First-principles data

| crystal | symmetry | theory | mean atomic volume [Å³/atom] | expt. |
|---|---|---|---|---|
| Tl2SnI4 | Cmmm | r2SCAN+rVV10 | 45.9 | - |
| Au4Sb2Sn | C2/c, No. 15 | r2SCAN meta-GGA | 22.2 | - |
| LaMn4O12Sr3 | Im-3m, No. 229 | r2SCAN+U | 11.3 | - |
| HoMn2Si2 | I4/mmm, No. 139 | r2SCAN meta-GGA | 15.6 | volume 15.93 Å³/atom (diffraction) |
| C16H13FO3S | P-1, No. 2 | r2SCAN+rVV10 | 9.7 | - |
| Rh4Si4Sr | P4_2/nmc, No. 137 | r2SCAN meta-GGA | 15.9 | - |
| CaCu2Sb2Sr | P-3m1, No. 164 | r2SCAN meta-GGA | 24.7 | - |
| NbZnAl | Imma | r2SCAN meta-GGA | 15.2 | - |
| In2S6TiZr2 | C2/m, No. 12 | r2SCAN meta-GGA | 23.3 | - |
| Ba2BeO3 | Cmce, No. 64 | r2SCAN meta-GGA | 15.6 | - |
| K3S3Si | C2/m, No. 12 | r2SCAN+rVV10 | 26.8 | - |
| CaNi2PSi | P4/nmm, No. 129 | r2SCAN meta-GGA | 14.3 | - |
| SbSe6Tl5 | C2/m, No. 12 | r2SCAN+rVV10 | 27.5 | - |
| EuSn5I12 | C2/m | r2SCAN+rVV10 | 41.2 | - |
| In7MgSr2 | P-4m2, No. 115 | r2SCAN meta-GGA | 28.5 | - |
| CsSmP4O12 | P21/c | r2SCAN meta-GGA | 14.0 | - |